First-principles data

Ca3Mn2Ir2O12 in P1 was studied in HSE06, where its calculated band gap equals 0.00 eV.

FeP3O9 in Cc was studied in HSE06, where its calculated band gap equals 4.27 eV.

Ba4PtAg2 in C2/m was studied in r2SCAN, where its calculated band gap equals 0.00 eV.

NbFePt4 in C2/m was studied in r2SCAN, where its calculated band gap equals 0.00 eV.

Ba13Nb14O42 in P-1 was studied in HSE06, where its calculated band gap equals 0.00 eV.

Within HSE06, FeSO4·4H2O in P2_1/c is found to have a calculated band gap of 4.36 eV.

In experiments on Pb9As4S15 (R3m), the band gap is 1.59 eV (gratonite, powder, diffuse reflectance spectroscopy). gratonite (Pb9As4S15) was studied in HSE06, where its calculated band gap equals 2.21 eV.

Within r2SCAN, Ti2MnNi2Al5 in P4/mbm is found to have a calculated band gap of 0.00 eV.

Within r2SCAN+rVV10, ThHSI in R3m is found to have a calculated band gap of 3.37 eV.

Within r2SCAN, TiNbSb in I4/mmm is found to have a calculated band gap of 0.00 eV.

Within HSE06, Ba3Sn2Bi2 in C2/m is found to have a calculated band gap of 0.00 eV.

Within HSE06, Pd2HfSn in P4/mmm is found to have a calculated band gap of 0.00 eV.